| Crystal | Symmetry | Case | Method | Remark | Cell volume per atom [Å³ per atom] | observed |
|---|---|---|---|---|---|---|
| TiCr2AlC2 | P63/mmc, hexagonal | -2% axial strain in the [0001] direction | MACE-MPA-0 (machine-learned potential) | - | 10.6 | - |
| W6Cu7 | R-3m, rhombohedral | - | DFT (PBEsol) | - | 13.1 | - |
| Hf3MoSe6 | R-3, rhombohedral | - | DFT (PBEsol) | - | 20.9 | - |
| Ga2Al4P3Sb3 | P-4m2 | P-4m2 order with 22% unlike pairs | AM05 | - | 24.8 | - |
| CoRh4 | I4/m, tetragonal | - | r2SCAN meta-GGA | - | 13.3 | - |
| WInOBr4 | C2/m, monoclinic | - | rev-vdW-DF2 | - | 25.8 | - |
| Ta2NbMo3 | I4/mmm, tetragonal | (001) in-plane biaxial strain of -0.75% | MACE-MPA-0 (machine-learned potential) | - | 16.8 | - |
| RbIn2TiCl6 | R3, rhombohedral | (0001) in-plane biaxial strain of -0.75% | MACE-MPA-0 (machine-learned potential) | - | 33.1 | - |
| IrRh6In | P4/mmm, tetragonal | -1.5% axial strain in the [001] direction | r2SCAN+SOC | - | 14.4 | - |
| AgPtCuAl5 | P4mm, tetragonal | - | DFT (PBEsol) | - | 15.0 | - |
| Mg3Hg2STe4 | R3m, rhombohedral | - | r2SCAN meta-GGA | - | 32.2 | - |
| Sc2In2P3F3 | C2, monoclinic | - | PET-MAD-S 1.6+D3(BJ) (machine-learned potential) | - | 20.1 | - |
| TiFe2Al | P4/mmm, tetragonal | (100) in-plane biaxial strain of -2.25% | EAM (force field) | - | 13.8 | - |
| Li2ThBi2 | P-3m1, trigonal | pressure: 3 GPa | TM | - | 25.8 | - |
| W2Si3Ge | Amm2, orthorhombic | - | AM05 | - | 13.6 | - |
| CsRbZn2SbP | P-3m1, trigonal | - | AM05 | - | 31.3 | - |
| FePtNi4 | Cmmm, orthorhombic | (100) in-plane biaxial strain of +3% | EAM (force field) | - | 11.5 | - |
| Ni2AgIn4 | R-3m, rhombohedral | - | HSE06 hybrid DFT | - | 20.0 | - |
| Tl2CdGeS4 | I-42m | - | DFT (PBEsol) | - | 24.0 | - |
| vacancy-ordered double perovskite Cs2SnCl6 | - | - | r2SCAN meta-GGA | - | 31.8 | volume 30.77 Å³/atom (diffraction) |
| In6N3PAs2 | P3m1, trigonal | 17% unlike-species pairs, P3m1 ordering | DFT (PBEsol) | - | 20.8 | - |
| Ti2CrIr2CuGa2 | P-4m2, tetragonal | +1.5% axial strain in the [100] direction | DFT (PBEsol) | - | 13.7 | - |
| Ba3NbFe2S9 | P-3m1, trigonal | pressure: 1 GPa | PET-OMat-S (machine-learned potential) | - | 21.9 | - |
| Li2NbVS4 | P-6m2, hexagonal | - | DFT-LDA | - | 14.3 | - |
| SbGaO3 | Cm | - | DFT-LDA | - | 12.4 | - |
| tetragonal AgGaS2 | - | - | DFT-LDA | - | 20.5 | volume 21.15 Å³/atom (diffraction) |
| RhGe | P63mc, hexagonal | - | DFT (PBEsol) | - | 20.2 | RhGe (Pnma): volume 15.01 Å³/atom (diffraction) |
| Ta6Mo | I4/mmm, tetragonal | (110) in-plane biaxial strain of -1.5% | EAM (force field) | - | 17.3 | - |
| SnPt2S4Se2 | P3m1, trigonal | (0001) in-plane biaxial strain of +1.5% | r2SCAN+D3(BJ) | - | 21.0 | - |
| Fr3RbCu4 | Pmmm | +0.5% biaxial strain in the (001) plane | PET-MAD-S 1.6 (machine-learned potential) | - | 40.5 | - |
| NaNbO3 | Pm-3m | at 8 GPa | SCAN0 | - | 11.6 | NaNbO3 (Pm-3m) at ambient pressure: volume 12.24 Å³/atom (diffraction) |
| Sn2CrTe2F2 | P-4m2, tetragonal | (001) in-plane biaxial strain of +4.5% | PET-OMat-S (machine-learned potential) | not the ground state | 24.9 | - |